Computed values

crystal & symmetry & case & measured & theory & remark & result \\
\hline
Cu3Au-type Pt3Sn & - & - & volume 16.00 Å³/atom (diffraction) & GGA-PBE & - & average volume per atom 17 A^3/atom \\
monoclinic NaOH & - & (001) biaxial strain, ε = -2% & - & GGA-PBEsol & - & effective mass of electrons 0.47 m0 \\
Cd1 Cu1 & Pm-3m, no. 221 & in the CuZn lattice & - & PET-OMat-S (machine-learned potential) & without LO-TO splitting & highest optical phonon frequency at Γ 250 cm-1 \\
Mo2 O8 Zr1 & - & freestanding sheet, under an in-plane biaxial strain of +1% & - & GGA-PBE & - & conduction band minimum below the vacuum level 5.6 eV \\
FeCoPtNi & Pmmm & - & Fe0.25Co0.25Ni0.25Pt0.25 (alloy, Fm-3m): saturation moment per atom 1.464 μB (magnetization isotherm at 50 K) & revPBE & - & net magnetization 1.4 μ_B/atom \\
As1 Co1 P1 & P2_1, no. 4 & (001) biaxial strain, ε = -3.6% & - & GGA-PBE & - & a 5.544 Å; unit-cell parameter b 5.529 Å; unit-cell edge length c 5.852 Å; density 6.643 g/cm³; ⟨dNN⟩ 2.232 Å; distance from phosphorus to the closest atom in its first coordination shell 2.219 Å \\
tetragonal HfO2 & - & (001) biaxial strain, ε = +3% & - & GGA-PBEsol & doubtful & lowest zone-center optical phonon frequency (negative if imaginary) -76.11 cm-1 \\
Co2 Cu1 & I4/mcm, no. 140 & 12 GPa & - & LDA & - & net magnetization 1.1 μ_B/atom \\
Ba2 O6 Sn1 Zr1 & P4/mmm, no. 123 & - & - & GGA-PBEsol & - & a 4.166 Å; unit-cell edge length c 8.260 Å; density 6.726 g/cm³; ⟨dNN⟩ 2.238 Å \\
Hg1 Pb3 S4 & P3m1, no. 156 & - & - & r²SCAN & - & harmonic mean of the directional hole effective masses 0.694 m0 \\
SrNbO2Se & P4/mmm & - & - & LDA & - & a 4.043 Å; unit-cell edge length c 5.115 Å; density 5.789 g/cm³; ⟨dNN⟩ 2.296 Å \\
Al2 Ga1 In1 O6 & R3, no. 146 & uniaxially strained by -1.5% along [11-20] & - & GGA-PBEsol & - & average volume per atom 10 A^3/atom \\
Ga3P2As & Imm2 & +1.2% uniaxial strain along [001] & - & GGA-PBE & - & maximum distance from P to its first-shell neighbors 2.401 Å; average transverse strain -0.341 % \\
Ag1 In1 O1 & P4/mmm, no. 123 & - & - & AM05 & - & density of states N(E) averaged over approximately EF ± 0.2 eV 0.184 states/eV per atom; average Fermi velocity 6.456 10⁵ m/s \\
Al6 As1 Sb5 & Pm, no. 6 & uniaxially strained by +3% along [100], zero transverse strain & - & r²SCAN & - & harmonic mean of the directional hole effective masses 0.196 m0 \\
Ga1 Ge2 Sb1 Te5 & P3m1, no. 156 & (0001) biaxial strain, ε = -0.5% & - & LDA & - & density of states N(E) averaged over approximately EF ± 0.2 eV 0.284 states/eV per atom \\
lonsdaleite (C) & P63/mmc & - & C (diamond, Fd-3m): electron mass 0.386 m_e (single crystal, conductivity, time-resolved cyclotron resonance) & SCC-DFTB (tight binding) & - & effective mass of electrons 0.51 m0 \\
Hf1 N4 Ta1 W2 & Cm, no. 8 & - & - & PET-MAD-S 1.6 (machine-learned potential) & - & Hill-averaged shear modulus GH 189.1 GPa; Hill-averaged Young's modulus 467.0 GPa; Γ-point frequency of the computational cell's topmost phonon branch 645.8 cm-1; energy per atom referenced to the Pmm2-ordered phase with 44% unlike pairs 0.204 meV atom⁻¹; polycrystalline Poisson's ratio ν (Hill average) 0.234; polycrystalline longitudinal sound velocity 5.976 km s⁻¹ \\
hcp Li & P6_3/mmc, no. 194 & - & - & GGA-PBE & - & density of states N(E) averaged over approximately EF ± 0.4 eV 0.469 states/eV per atom \\
Cl1 F3 & Cmc2_1, no. 36 & - & - & SCAN & - & effective mass of electrons 3.80 m0 \\
C2 Ca1 Cd1 O6 & R-3, no. 148 & (10-10) biaxial strain, ε = +1.5% & - & GGA-PBEsol & - & calculated band-gap energy 3.4 eV \\
Au3AsS3 & R3c & - & - & LDA & - & lowest zone-center optical phonon frequency (negative if imaginary) 33.12 cm-1 \\
CuIn2SnO6 & P-6m2 & - & - & r²SCAN & - & a 3.537 Å; unit-cell edge length c 11.58 Å; density 6.719 g/cm³; ⟨dNN⟩ 2.014 Å; distance from oxygen to the closest atom in its first coordination shell 1.925 Å; maximum distance from O to its first-shell neighbors 2.042 Å \\
Mo1 Ti1 & Pm-3m, no. 221 & - & - & optB88-vdW & - & formation energy per atom -0.1 eV per atom \\